Simulation summary

MACE-MPA-0+D3(BJ) (machine-learned potential) run on cubic CaCe₂O₄ (space group Fd3̄m, No. 227) finished: energy of formation = -3.29 eV per atom
PET-OMAD-S (machine-learned potential) run on rhombohedral In₆GaN₆Sb (space group R3m, No. 160) finished: elastic constant C11 = 160.2 GPa, elastic constant C12 = 81.94 GPa, elastic constant C13 = 47.23 GPa, elastic constant C33 = 115.2 GPa, elastic constant C44 = -39.73 GPa
HSE06 hybrid DFT run on tetragonal HfTi₅Si₄ (space group P4/m, No. 83) (remark: doubtful: it includes the strain energy of another functional's geometry) finished: energy of formation = -0.81 eV per atom
TM run on corundum-type V2O3 (space group R-3c) finished: calculated band gap = 0.00 eV [experiment: V2O3 (phase not stated): band gap = 0.6 eV (approximate, insulating phase below about 150 K)]
MACE-MPA-0 (machine-learned potential) run on hexagonal niobium carbide (space group P6̄m2, No. 187) finished: shear modulus (Hill average) = 81.53 GPa, Young's modulus (Hill average) = 226.4 GPa, elastic constant C11 = 469.1 GPa, elastic constant C12 = 271.7 GPa, elastic constant C13 = 247.4 GPa, elastic constant C33 = 583.6 GPa [experiment: NbC (Fm-3m): shear modulus = 167 GPa (average shear modulus), Young's modulus = 580 GPa]
HSE06+D3(BJ) run on monoclinic C₇H₁₀O₅ (space group P2₁, No. 4) finished: calculated smallest direct gap = 6.472 eV
HSE06 hybrid DFT run on trigonal CaAg₂S₂ (space group P3̄m1, No. 164), at 20 GPa finished: mean electron mass = 0.24 electron masses
DFT-LDA run on tetragonal La₂IrIn₈ (space group P4/mmm, No. 123) finished: density of states within about 0.4 eV of the Fermi level = 0.428 states/eV per atom
PET-OMAD-S (machine-learned potential) run on TiV2C2 (space group R-3m) finished: shear modulus (Hill average) = 112.9 GPa, Young's modulus (Hill average) = 289.1 GPa, elastic constant C11 = 420.8 GPa, elastic constant C12 = 103.0 GPa, elastic constant C13 = 128.4 GPa, elastic constant C33 = 407.9 GPa
r2SCAN meta-GGA run on trigonal Y₂AsSb (space group P3̄m1, No. 164) finished: density = 5.621 g/cm³, mean distance to the nearest neighbour = 2.998 Å, lattice constant a = 4.222 Å, lattice constant c = 28.66 Å
DFT (PBEsol) run on rhombohedral Gd₂Rh₃Al (space group R3̄m, No. 166) finished: density = 10.29 g/cm³, mean distance to the nearest neighbour = 2.640 Å, lattice constant a = 5.582 Å, lattice constant c = 11.67 Å, mean distance from the Gd site to its 16 nearest neighbours = 3.153 Å
DFT (PBEsol) run on hexagonal Nb₃Hf₃GeSi₂ (space group P6̄2m, No. 189) finished: volume = 17.6 Å³ per atom
evGW0@r2SCAN run on trigonal CdHgZn₄S₆ (space group P3m1, No. 156) finished: calculated band gap = 1.90 eV
DD-r2SCANH run on LN-type zinc metatitanate finished: calculated band gap = 4.86 eV [experiment: ZnTiO3 (R-3): band gap = 3.1 eV]
vdW-DF2 run on Ni2PdCuIn2 (space group P3m1) finished: density of states within about 0.2 eV of the Fermi level = 0.499 states/eV per atom
r2SCAN meta-GGA run on tetragonal Ba₂ScFeO₆ (space group P4/mmm, No. 123), P4/mmm order with 67% unlike pairs finished: calculated band gap = 0.00 eV
PBEsol+DMFT run on ε-iron carbide, -2.25% biaxial strain in the (0001) plane, other dimensions held finished: largest lasting moment of a d shell in the paramagnet = 0.896 μB, largest instantaneous moment of a d shell = 1.970 μB, mass enhancement of the quasiparticles = 2.216
MACE-MPA-0 (machine-learned potential) run on rhombohedral ZrSn₃S₇Se (space group R3m, No. 160) finished: energy of formation = -0.64 eV per atom
HISS run on tetragonal Ta₇Ru (space group I4/mmm, No. 139) finished: density of states within about 0.2 eV of the Fermi level = 0.648 states/eV per atom
r2SCAN meta-GGA run on Ti5Al2C3 (space group R-3m) finished: lattice constant a = 3.067 Å, lattice constant c = 48.49 Å, density = 4.153 g/cm³, mean distance to the nearest neighbour = 2.258 Å [experiment: a = 3.064, c = 48.23 Å (powder, X-ray diffraction)]
DFT-LDA run on rhombohedral InScO₃ (space group R3m, No. 160) (remark: doubtful: it includes the strain energy of another functional's geometry) finished: energy of formation = -2.81 eV per atom
DFT-LDA run on cubic AuZn₅ (space group F4̄3m, No. 216) finished: reflectance at 589 nm = 78.16 %, refractive index at 589 nm = 2.701, refractive index at 193 nm = 0.635, extinction coefficient at 193 nm = 1.808
DFT (PBEsol) run on tetragonal Sc₃Mn₂Ag (space group P4/mmm, No. 123) finished: bulk modulus = 87 GPa
TASK run on monoclinic C₈H₃₂B₆CrO₂ (space group P2₁/c, No. 14), at 6 GPa (remark: not the ground state; doubtful: the run may have ended in a false, metastable or unconverged electronic or spin state) finished: hole mass (harmonic mean over directions) = 8.148 m_e, largest spin moment on one atom = 2.106 μB
r2SCAN+rVV10 run on PbSnSe2 (space group Amm2), +1% uniaxial strain along [010] finished: calculated smallest direct gap = 0.815 eV
DFT (PBEsol) run on monoclinic Zn₂Ti₂SnO₈ (space group C2/m, No. 12) (remark: doubtful) finished: hole mass (harmonic mean over directions) = 1.679 m_e
r2SCAN meta-GGA run on MgBeMn2Te4 (space group Cm), +1.5% uniaxial strain along [010] finished: mean electron mass = 2.17 electron masses
MACE-MPA-0 (machine-learned potential) run on tetragonal FeGa₄Al (space group I4/mcm, No. 140) finished: volume = 15.3 Å³ per atom
r2SCAN+D3(BJ) run on rhombohedral ScBiSeTe₂ (space group R3̄m, No. 166) finished: density = 6.446 g/cm³, mean distance to the nearest neighbour = 2.939 Å, lattice constant a = 4.143 Å, lattice constant c = 61.15 Å, mean distance from the Bi site to its 6 nearest neighbours = 3.038 Å
LDA (VWN) run on A15 V₃Ni, on the lattice of V3Ir finished: density of states within about 0.2 eV of the Fermi level = 1.586 states/eV per atom
DFT (PBEsol) run on tetragonal Fe₅Zn (space group P4/mmm, No. 123) finished: volume = 11.3 Å³ per atom
MACE-MPA-0 (machine-learned potential) run on AgLiCdSiS4 (space group I-4) finished: elastic constant C44 = 21.49 GPa, Poisson's ratio (Hill average) = 0.328, longitudinal speed of sound in a polycrystal = 4.331 km/s, transverse speed of sound in a polycrystal = 2.192 km/s, elastic Debye temperature = 261.1 K